First-principles data

r²SCAN+D3(BJ) gives C6H16ClN [P31c, no. 159] (at p = 2 GPa) a cell length a of 7.894 Å, a lattice parameter c of 6.631 Å, a ρ of 1.278 g cm⁻³, a mean nearest-neighbour distance of 1.122 Å, a minimum first-shell coordination distance d_min of Cl of 1.961 Å and a maximum distance from Cl to its first-shell neighbors of 1.961 Å. In the lab, C6H16ClN (P31c) at ambient pressure shows a = 8.254, c = 6.996 Å (120 K, diffraction). DFT-r2SCAN predicts that MoWN2 [P-6m2] (at 20 GPa) has a cell length a of 2.810 Å, a lattice parameter c of 17.05 Å, a ρ of 13.15 g cm⁻³, a mean nearest-neighbour distance of 2.146 Å, a minimum first-shell coordination distance d_min of Mo of 2.146 Å and a maximum distance from Mo to its first-shell neighbors of 2.183 Å.